DFT results

Q: What does PBEsol give for MgGeAs2 (space group I-42d) (remark: doubtful)?
A: The static ε_r is 14.5.

Task: estimate the PBEsol result for Cs2AuAs (space group Cmcm, #63) (remark: doubtful).
Answer: orientationally averaged electronic relative permittivity ε_r,∞ 7.591 and mean long-wavelength refractive index 2.755

Task: estimate the WC result for TaW2B6 (space group R-3m, #166) (uniaxial [11-20] strain of -1.5%).
Answer: DOS near E_F (about ±0.2 eV) 0.305 states/eV per atom

Q: What does HSE06 give for WC-type molybdenum monocarbide (ε_biax = -2% in the (0001) plane)?
A: The lowest optical-branch frequency at the BZ center (negative for an imaginary mode) is 552.4 cm⁻¹.

Task: estimate the GFN1-xTB (tight binding) result for dititanium carbide (space group Pbcn, #60).
Answer: E − E(Fd-3m) -1.21 meV atom⁻¹

Q: What does LDA give for Cu3AsSe4 (space group P-43m)?
A: The heat of formation is -0.12 eV/atom.
Experiment gives Cu3AsSe4 (I-42m) a formation enthalpy of -146.3 kJ/mol (powder, 298 K, EMF).

Task: estimate the PET-MAD-S 1.6 (machine-learned potential) result for ScInGaN3 (space group P3m1, #156) (at 6 GPa).
Answer: mean atomic volume 10.8 Å³ per atom

Task: estimate the MACE-MPA-0 (machine-learned potential) result for NiInCu2 (space group I-4m2, #119).
Answer: lowest optical-branch frequency at the BZ center (negative for an imaginary mode) 114.3 cm⁻¹

Q: What does HISS give for TaNi (space group P4/nmm, #129)?
A: The Debye temperature from elastic constants is 380.3 K.

Task: estimate the DD-PBE0 result for NaAlSbH (space group P63mc, #186) (at the lattice parameters of NaAlAsH).
Answer: calculated E_g^dir 3.379 eV

Q: What does PET-OMat-S (machine-learned potential) give for KLi2SbSe4 (space group I-42m, #121)?
A: The mean atomic volume is 28.5 Å³ per atom.

Q: What does GLLB-SC give for CaMgS2 (space group P4/mmm, #123)?
A: The calculated E_g^dir is 4.850 eV.

Q: What does optB88-vdW give for VCdI4 (space group C2/m)?
A: The hole eff. mass (directional harmonic avg.) is 1.879 m0 and the maximum local spin moment is 2.782 Bohr magnetons.

Q: What does HSE06 give for CsAgTe (space group P63/mmc, #194)?
A: The calculated band gap is 1.50 eV.

Task: estimate the HSE06 result for CsAlSe3 (space group Cc) (-0.8% biaxial strain in the (001) plane) (remark: doubtful: two programs disagree under PBEsol).
Answer: mean atomic volume 34.6 Å³ per atom

Q: What does HSE06 give for LuAsTe (space group P4/nmm, #129)?
A: The heat of formation is -1.20 eV/atom.